crystal, symmetry, system, functional, remark, result, observed
NaOH, Pbcm, -, PBEsol, -, atomic volume 10 A^3/atom, NaOH (P21/m): volume 10.98 Å³/atom (diffraction)
HgZn4S5, "R3m, No. 160", +1.2% [0001]/[11-20] shear strain, Stillinger-Weber (force field), -, energy relative to the unstrained structure 0.202 meV/atom; shear stress τ 0.272 GPa, -
In2Ga2Se3Te, "P3m1, No. 156", -, LDA, -, E_f -0.4 eV/atom, -
ZnSnO3, "R3c, No. 161", -, HSE06, doubtful: it includes the strain energy of another functional's geometry, total energy with respect to the R32 structure -24.94 meV/atom, -
NbVO4, Pmn21, "+2.25% uniaxial strain along [010], other dimensions held", PBE, -, net magnetic moment μ 0.3 μ_B/atom, -
WSSe, "P-6m2, No. 187", -, GFN1-xTB (tight binding), -, computed energy gap 1.3 eV, "WSSe (P3m1): optical gap 1.84 eV (film, 1 layer, photoluminescence band centre)"
Pb5STe4, "I4/mmm, No. 139", under biaxial strain of +1.5% in the (001) plane, r²SCAN, -, me* 0.25 m0, -
MgHgZn3S5, "R3m, No. 160", -, rSCAN, -, me* 0.20 m0, -
Al2ScN3, "P3m1, No. 156", at the lattice parameters of Al2GaN3, PBEsol, -, lowest ω_opt(Γ) (< 0 if imaginary) 62.12 cm-1; direction-averaged optical dielectric constant 5.495; direction-averaged n(0) 2.344; optical birefringence (extraordinary minus ordinary) -0.025, -
LaAgO3, Pm-3m, -, LAK, doubtful: it includes the strain energy of another functional's geometry, total energy with respect to the R-3c structure 191.8 meV/atom, -
Sr3MgPtO6, "R-3c, No. 167", "ε_[1-100] = -0.8%, uniaxial", LDA, -, mean lateral strain ε_lat 0.216 %, -
AsCl3, "P212121, No. 19", -, r2SCAN+D3(BJ), -, a 4.149 Å; b-axis length 9.408 Å; lattice constant c 11.32 Å; density 2.725 g cm⁻³; average nearest-neighbor distance 2.191 Å; shortest Cl–X distance (X in the first shell) 2.189 Å, "a = 4.296 Å (221 K, X-ray diffraction, on the paper's own axes)"